{"compound": "wurtzite gallium(III) antimonide", "space_group": "P63mc", "method": "PBE", "volume [Å³ per atom]": 30.0}
{"compound": "titanium monosulphide", "space_group": "P4/nmm", "method": "r2SCAN", "volume [Å³ per atom]": 16.2, "measured": "TiS (R-3m): volume = 14.86 Å³/atom (diffraction)"}
{"compound": "ordered WS0.5Se0.5Te", "space_group": "P3m1", "system": "under 2 GPa pressure", "method": "LDA", "volume [Å³ per atom]": 20.1}
{"compound": "GeSi2N4", "space_group": "I-42d", "method": "GFN1-xTB (tight binding)", "volume [Å³ per atom]": 10.9}
{"compound": "α-silver aluminium oxide", "method": "SevenNet-0 (machine-learned potential)", "volume [Å³ per atom]": 11.4, "measured": "AgAlO2 (P63/mmc): volume = 11.09 Å³/atom (diffraction)"}
{"compound": "GaBPSb", "space_group": "Pmm2", "method": "PET-OMAD-S (machine-learned potential)", "remark": "doubtful: it relaxed to a cell whose proportions differ from the given one's by over 8%", "volume [Å³ per atom]": 18.7}
{"compound": "ordered Mg0.5Zn0.5O", "space_group": "R-3m", "system": "uniaxially strained by +3% along [0001]", "method": "optB88-vdW", "volume [Å³ per atom]": 10.0}
{"compound": "SnSi3", "space_group": "R-3m", "method": "PET-OMAD-S (machine-learned potential)", "volume [Å³ per atom]": 24.8}